Computed values

* NaInSe2 (space group R-3m): revTPSS lattice constant a 3.986 Å, lattice constant c 21.046 Å [expt.: a = 3.972, c = 20.89 Å (powder, X-ray diffraction)]
* 1T-CrTe2 (space group P-3m1, trigonal): r²SCAN lattice constant a 3.862 Å, lattice constant c 6.237 Å [expt.: a = 3.79, c = 6.1 Å (1T, quoted from earlier experiment)]
* ThCr2Si2-type BaPd2As2 (space group I4/mmm): HSEsol lattice constant a 4.453 Å, lattice constant c 10.205 Å [expt.: a = 4.486, c = 10.315 Å (high-temperature form, ThCr2Si2 type)]
* TiB (space group Pnma, orthorhombic): r²SCAN+D3 volume 10.4 Å³ per atom [expt.: volume = 10.67 Å³/atom (diffraction)]
* cubic Cs2AgSbCl6: HSE lattice constant a 10.799 Å [expt.: a = 10.701 Å (powder X-ray diffraction)]
* calcite-type MgCO3: vdW-DF-cx formation energy -2.14 eV per atom [expt.: formation enthalpy = -266 kcal/mol (298 K)]
* YbCl2 (space group Pbca): B3LYP lattice constant a 6.858 Å, lattice constant b 13.518 Å, lattice constant c 7.046 Å [expt.: a = 6.7, b = 13.18, c = 6.96 Å (diffraction, on the paper's own axes)]
* rhombohedral BiI3 (space group R-3, rhombohedral): r²SCAN0 volume 46.0 Å³ per atom [expt.: volume = 42.23 Å³/atom (diffraction)]
* cubic SrTiO3 (space group Pm-3m, cubic): BLYP highest phonon at Γ with LO-TO splitting 709 cm⁻¹
* skutterudite CoAs3: GGA-PBE volume 17.7 Å³ per atom [expt.: volume = 17.20 Å³/atom (diffraction)]
* body-centered cubic Nb: rVV10 lattice constant a 3.337 Å [expt.: a = 3.3 Å (body-centred cubic, 300 K, X-ray diffraction)]
* PbHfO3 (space group Pbam): HSE06+D3 formation energy -2.62 eV per atom
* LuFe2O4 (space group R-3m, rhombohedral): revPBE longitudinal speed of sound 5.68 km/s, transverse speed of sound 2.85 km/s, Debye temperature 408 K
* α-MnSO4: AM05 volume 12.2 Å³ per atom [expt.: volume = 12.09 Å³/atom (diffraction)]
* Magnéli phase V4O7: revTPSS volume 10.1 Å³ per atom [expt.: volume = 10.04 Å³/atom (diffraction)]
* LiMnPO4 (space group Pnma): revPBE (remark: in its own antiferromagnetic order) net magnetic moment 0.00 μB per atom
* ErBiW2O9 (space group Pnma, orthorhombic), on the r2SCAN structure: LC-ωPBE (remark: 4f levels left out) computed least direct gap 9.57 eV
* Sr2SnS3F2 (space group Pnma): r²SCAN+rVV10, corrected for spin-orbit coupling computed band gap 2.47 eV [expt.: Sr2SnS3F2 (orthorhombic): band gap = 3.06 eV]
* thorianite (ThO2): HSE06+D3 formation energy -4.09 eV per atom [expt.: formation enthalpy = -292 kcal/mol (298 K)]
* C-type Dy2O3: revTPSS volume 14.9 Å³ per atom [expt.: volume = 15.01 Å³/atom (diffraction)]
* cubic Ag2MoO4: BLYP (remark: of the electrons alone, at long wavelengths) refractive index 2.19, birefringence 0.000
* α-Fe2O3 (space group R-3c): PBE+U volume 10.4 Å³ per atom [expt.: volume = 10.06 Å³/atom (diffraction)]
* t-Na3PS4: HSE06+D3 (remark: the highest polar mode's) TO phonon at Γ 587 cm⁻¹
* chromite (FeCr2O4): optB86b-vdW spin moment of Fe 3.07 μB, spin moment of Cr 2.33 μB